crystal & symmetry & case & functional & result & lab value \\
\hline
monoclinic HfO2 & P21/c & -2.4% biaxial strain in the (001) plane & GGA-PBEsol & lattice constant a 4.956 Å; unit-cell parameter b 5.033 Å; unit-cell parameter c 5.363 Å; density ρ 10.58 g/cm³; avg. NN distance r_NN 2.031 Å; shortest center-to-vertex distance in the O coordination polyhedron 1.995 Å & HfO2 (P21/c): a = 5.117, b = 5.175, c = 5.291 Å (on the paper's own axes); unstrained HfO2 (monoclinic, P21/c): density = 10.3 g/cm³ (powder) \\
Cs₂PbSnBr₆ & P4/m & pressure: 4 GPa & DFT-LDA & lattice constant a 7.539 Å; unit-cell parameter c 5.691 Å; density ρ 5.499 g/cm³; avg. NN distance r_NN 2.909 Å & - \\
Ho₃Co₃As₂P & I4₁md & - & GGA-PBE & lattice constant a 3.939 Å; unit-cell parameter c 41.03 Å & - \\
Li₂V₃WO₈ & C2/c & - & PBE+U & lattice constant a 10.62 Å; unit-cell parameter b 6.017 Å; unit-cell parameter c 10.54 Å; β angle of the conventional unit cell 109.5 ° & - \\
TiO₂ & P3₁21 & biaxially strained by +2.4% in the (0001) plane & GGA-PBEsol & lattice constant a 5.849 Å; unit-cell parameter c 6.073 Å; density ρ 2.211 g/cm³; avg. NN distance r_NN 1.814 Å; shortest center-to-vertex distance in the Ti coordination polyhedron 1.814 Å; longest Ti–neighbour distance in the first coordination sphere 1.815 Å & unstrained TiO2 (phase not stated): density = 4.24 g/cm³ (ceramic, true density) \\
Bi₂FeAlO₆ & P4/mmm & - & GGA-PBE & lattice constant a 3.803 Å; unit-cell parameter c 7.703 Å; density ρ 8.893 g/cm³; avg. NN distance r_NN 2.059 Å & - \\
antiperovskite La₃InN & - & pressure: 1 GPa & GGA-PBE & lattice constant a 5.118 Å; density ρ 6.758 g/cm³; avg. NN distance r_NN 2.771 Å & La3InN (Pm-3m) at ambient pressure: a = 5.11 Å (experimental value quoted from Zhao et al.); La3InN (cubic, Pm-3m) at ambient pressure: density = 6.821 g/cm³ (calculated from X-ray lattice parameter) \\
Si₄CGe₃ & Amm2 & +0.8% uniaxial deformation along [010] & GGA-PBEsol & lattice constant a 3.707 Å; unit-cell parameter b 7.532 Å; unit-cell parameter c 10.50 Å; density ρ 3.877 g/cm³; avg. NN distance r_NN 2.168 Å; shortest center-to-vertex distance in the Si coordination polyhedron 1.993 Å & - \\
CrFeB₈ & P2/m & biaxially strained by -1.2% in the (001) plane & GGA-PBEsol & lattice constant a 4.527 Å; unit-cell parameter b 2.888 Å; unit-cell parameter c 5.368 Å; density ρ 4.598 g/cm³; avg. NN distance r_NN 1.772 Å; shortest center-to-vertex distance in the B coordination polyhedron 1.703 Å & - \\
CoPdSi₂ & P2₁ & - & r²SCAN & lattice constant a 4.599 Å; unit-cell parameter b 4.619 Å; unit-cell parameter c 4.613 Å; density ρ 7.511 g/cm³; avg. NN distance r_NN 2.379 Å; β angle of the conventional unit cell 92.04 ° & - \\
As₃Se₂S & P-3m1 & pressure: 5 GPa & GGA-PBEsol & lattice constant a 3.971 Å; unit-cell parameter c 8.192 Å; density ρ 6.157 g/cm³; avg. NN distance r_NN 2.652 Å; shortest center-to-vertex distance in the S coordination polyhedron 2.606 Å; longest S–neighbour distance in the first coordination sphere 2.606 Å & - \\
YSc₂InN₄ & R3m & biaxially strained by +0.75% in the (0001) plane & GGA-PBE & lattice constant a 3.341 Å; unit-cell parameter c 31.88 Å; density ρ 5.652 g/cm³; avg. NN distance r_NN 2.320 Å; shortest center-to-vertex distance in the N coordination polyhedron 2.274 Å; longest N–neighbour distance in the first coordination sphere 2.394 Å & - \\
LiAlSn2P4 & I-4 & at 3 GPa & GGA-PBE & lattice constant a 5.611 Å; unit-cell parameter c 11.36 Å; density ρ 3.669 g/cm³; avg. NN distance r_NN 2.405 Å; shortest center-to-vertex distance in the Al coordination polyhedron 2.369 Å; longest Al–neighbour distance in the first coordination sphere 2.369 Å & - \\
RbFeTe2 & C2/c & +1.5% biaxial strain in the (100) plane & GGA-PBE & lattice constant a 7.931 Å; unit-cell parameter b 13.21 Å; unit-cell parameter c 6.071 Å; density ρ 4.486 g/cm³; avg. NN distance r_NN 2.854 Å; shortest center-to-vertex distance in the Rb coordination polyhedron 3.769 Å & - \\
CsTiBr₃ & P6₃/mmc & - & GGA-PBEsol & lattice constant a 7.700 Å; unit-cell parameter c 5.811 Å; density ρ 4.680 g/cm³; avg. NN distance r_NN 2.842 Å & a = 7.656, c = 6.357 Å (diffraction) \\
Ta₂Si₄C₅ & R-3m & pressure: 4.5 GPa & rVV10 & lattice constant a 3.077 Å; unit-cell parameter c 45.34 Å; density ρ 7.161 g/cm³; avg. NN distance r_NN 1.958 Å; shortest center-to-vertex distance in the Si coordination polyhedron 1.851 Å; longest Si–neighbour distance in the first coordination sphere 1.930 Å & - \\